First-principles data

With MS1, we obtain for monoclinic Nb2CoAl4 (Cm) (ISPIN = 1) a density of electronic states g(E) within roughly 0.4 eV on either side of the Fermi level of 0.554 states/eV per atom.

With hybrid DFT (HSE06), we obtain for rhombohedral NaScTi2O6 (R3) a formation energy of -3.2 eV per atom.

Calculations on cubic PtAg3 (Pm-3m) (8 GPa) with EAM (force field) yield a mean atomic volume of 15 A^3/atom.

Calculations on trigonal ordered HgS0.5Se0.25Te0.25 (P3m1) with PET-MAD-S 1.6 (machine-learned potential) (remark: without LO-TO splitting) yield a top zone-centre optical mode of 269 1/cm.

Calculations on rhombohedral ordered Sc0.2In0.6Al0.2N (R3m) with DFT (PBEsol) yield a bulk elastic modulus of 147 GPa.

With DFT (r2SCAN), we obtain for orthorhombic TaVAu4Ni2 (C222) a ρ of 15.46 g cm⁻³, a mean nearest-neighbour (NN) spacing of 2.763 Å, a lattice constant a of 5.558 Å, a unit-cell parameter b of 7.904 Å, a lattice parameter c of 5.561 Å and an average distance from the Au site to its 12 nearest neighbors of 2.785 Å.

Calculations on trigonal Cr2Se3 (P-31c) with vdW-DF yield a density of electronic states g(E) within roughly 0.4 eV on either side of the Fermi level of 0.274 states/eV per atom, a spin polarisation near the Fermi level of 93.90 % and a highest spin magnetic moment among all atomic sites of 3.106 Bohr magnetons. Measurements on Cr2Se3 (R-3) find an ordered moment of 2.6 μB (for Cr, 6.5 K, quoted from the magnetic structure study of Adachi et al.).

Calculations on TiRh (P4/mmm) (+3% uniaxial strain along [001]) with PET-MAD-S 1.6 (machine-learned potential) yield an energy relative to the unstrained structure of 4.496 meV per atom and a stress along the uniaxial loading direction (positive for tension) of 3.783 GPa.

With DFT (PBEsol), we obtain for hexagonal ScMo2B6 (P6/mmm) a density of electronic states g(E) within roughly 0.4 eV on either side of the Fermi level of 0.393 states/eV per atom, a Voigt–Reuss–Hill shear modulus of 204.6 GPa, an isotropic Young's modulus in the Voigt–Reuss–Hill (VRH) scheme of 493.9 GPa, a stiffness matrix element C11 of 603.1 GPa, a stiffness matrix element C12 of 109.9 GPa and a stiffness matrix element C13 of 178.3 GPa.

Calculations on monoclinic AsS2 (C2/m) (uniaxially strained by +1% along [010]) with HSE06+D3 yield a lattice constant a of 12.31 Å, a unit-cell parameter b of 3.710 Å, a lattice parameter c of 6.797 Å, a ρ of 3.265 g cm⁻³, a mean nearest-neighbour (NN) spacing of 2.161 Å and a smallest first-neighbour distance of sulfur of 2.050 Å.

Calculations on tetragonal Ti4Mn3Rh (P4/mmm) with MACE-MPA-0 (machine-learned potential) yield a stiffness matrix element C44 of 57.83 GPa, a Poisson's ratio (Voigt–Reuss–Hill average) of 0.314, a longitudinal wave speed cL in a polycrystal of 6.201 km/s, a transverse sound velocity vt of the polycrystalline aggregate of 3.231 km/s and a Debye temperature ΘD from the average sound velocity of 450.9 K.

With SevenNet-0 (machine-learned potential), we obtain for tetragonal CrFe2Ni5 (I4/mmm) a mean atomic volume of 11 A^3/atom.

Calculations on C10H6S2 (P-1) with DFT (r2SCAN) yield a calculated minimum vertical band gap of 2.742 eV.

Calculations on rhombohedral SiBr3 (R-3) with PBEsol+D3 yield a direction-averaged hole mass mh (harmonic mean) of 1.636 m_0.

Calculations on cubic RhSi2 (Fm-3m) with DFT (PBEsol) yield a calculated energy gap of 0.0 eV.

With DFT (r2SCAN), we obtain for orthorhombic ordered In0.5Ga0.5Sb0.5As0.5 (Pmm2) a formation energy of -0.3 eV per atom.

With PBEsol+D3(BJ), we obtain for triclinic C17H15NO4 (P1) a calculated energy gap of 2.3 eV.

Calculations on hexagonal Y3Ni2Au3 (P-62m) with DFT (r2SCAN) yield a density of electronic states g(E) within roughly 0.2 eV on either side of the Fermi level of 0.670 states/eV per atom.

With hybrid DFT (HSE06), we obtain for rock-salt ZnSe a calculated energy gap of 0.0 eV. Experimentally, ZnSe (zincblende, F-43m) has a band gap of 2.7 eV (298 K).

With DFT (LDA), we obtain for triclinic CrGe2F6 (P-1) a highest spin magnetic moment among all atomic sites of 3.431 Bohr magnetons.

Calculations on rhombohedral MgTiN2 (R-3m) with DFT (r2SCAN) yield a lattice constant a of 3.010 Å, a lattice parameter c of 14.94 Å, a ρ of 4.257 g cm⁻³ and a mean nearest-neighbour (NN) spacing of 2.110 Å.

Calculations on FeGaI6 (Cm) with rev-vdW-DF2 yield a highest spin magnetic moment among all atomic sites of 3.475 Bohr magnetons.

Calculations on C6F4I2 (P21/c) with HSE12 yield a calculated minimum vertical band gap of 4.403 eV.

Calculations on tetragonal Cr2NiCu (P4/mmm) with HSE12 (remark: doubtful: it relaxed to a cell whose proportions differ from the given one's by over 8%) yield a mean atomic volume of 13 A^3/atom.

With rMGGAC, we obtain for hexagonal KCoBr3 (P63/mmc) (FM state) a density of electronic states g(E) within roughly 0.2 eV on either side of the Fermi level of 1.135 states/eV per atom, a spin polarisation near the Fermi level of -99.99 % and a highest spin magnetic moment among all atomic sites of 2.634 Bohr magnetons.

With MACE-MPA-0 (machine-learned potential), we obtain for monoclinic AgInTeSe (Pc) (P1 ordered phase, 50% dissimilar pairs) a transverse sound velocity vt of the polycrystalline aggregate of 1.452 km/s and a Debye temperature ΘD from the average sound velocity of 153.1 K.

Calculations on rhombohedral Cd2Ga2O5 (R3m) (+3.6% shear deformation between [0001] and [11-20]) with DFT (r2SCAN) yield a mean nearest-neighbour (NN) spacing of 2.037 Å, a smallest first-neighbour distance of oxygen of 1.898 Å and a longest O bond length in the first coordination shell of 2.212 Å.

With N12, we obtain for Mg4SSe2Te (Fmm2) a threshold energy for strong absorption (10 per micrometer) of 3.795 eV, an optical reflectivity at a wavelength of 589 nm of 17.32 %, a real refractive index (589 nm) of 2.425, an absorption index k at 589 nm of 0.000, a real refractive index (193 nm) of 2.216 and an absorption index k at 193 nm of 1.835.

With DFT (r2SCAN), we obtain for orthorhombic Sr2Bi2S7 (Imma) (4 GPa) a mean atomic volume of 25 A^3/atom.

With GW (G0W0 from HSE06), we obtain for orthorhombic ordered Cd0.5Zn0.5Se0.25Te0.75 (Fmm2) (atomic ordering with Fmm2 symmetry) a calculated energy gap of 1.8 eV.

With EAM (force field), we obtain for tetragonal Ta2Ni3 (P4/nmm) (-1% biaxial strain parallel to (001)) (remark: doubtful: it relaxed to a cell whose proportions differ from the given one's by over 8%) an energy relative to the unstrained structure of 0.864 meV per atom and a half-trace of the in-plane stress tensor (compression negative) of -1.013 GPa.

With MACE-MPA-0 (machine-learned potential), we obtain for monoclinic Pb2MgSTeSe (Cm) a formation energy of -0.7 eV per atom.